WMoS4 (P-6m2), -2.4% uniaxial strain along [11-20] / PBE0@PBE / calculated Eg^dir: 2.919 eV [experiment: unstrained Mo0.5W0.5S2 (alloy, P63/mmc): smallest direct gap = 1.86 eV (300 K, A exciton transition energy, exciton binding not added)]
Ba3SrNb2O9 (P-3m1), +6.75% shear strain between [1-100] and [11-20] / HSE06@PBE / calculated Eg^dir: 4.752 eV
zinc monoselenide (F-43m), at the lattice parameters of ZnS / r²SCANh / calculated Eg^dir: 3.321 eV [experiment: unstrained ZnSe (wurtzite, P63mc): band gap = 2.8 eV (300 K, direct)]
lead metastannate (Amm2) / LDA / calculated Eg^dir: 1.680 eV [experiment: PbSnO3 (Fd-3m): band gap = 2.8 eV (powder, UV-vis diffuse reflectance)]
beta-gallium monosulfide (P6_3/mmc), uniaxially strained by -1.5% along [1-100] / HSE06@PBE / calculated Eg^dir: 2.701 eV [experiment: unstrained GaS (hexagonal, P63/mmc): smallest direct gap = 3.05 eV]
ordered Ge0.5Si0.5O2 (C2), at a pressure of 3 GPa / HSE06@PBE / calculated Eg^dir: 6.211 eV
BrF3 (Cmc21), +0.5% biaxial strain in the (001) plane / PBE+D3(BJ) / calculated Eg^dir: 2.275 eV
B3 aluminium arsenide, uniaxially strained by +1.5% along [111] / r²SCAN+D3(BJ) / calculated Eg^dir: 2.479 eV [experiment: unstrained AlAs (zincblende, F-43m): smallest direct gap = 3.14 eV (300 K, transmission)]
cadmium(II) sulfide (P6_3mc) / HSE / calculated Eg^dir: 2.216 eV [experiment: CdS (sphalerite, F-43m): band gap = 2.4 eV]
ordered In0.5Al0.5Sb (R3m) / GGA-PBE / calculated Eg^dir: 0.468 eV
indium(II) selenide, nanosheet, biaxial in-plane strain ε = +2% / PBEsol+D3(BJ) / calculated Eg^dir: 1.585 eV
ScInGaAlS6 (R3) / PBE0 / calculated Eg^dir: 3.446 eV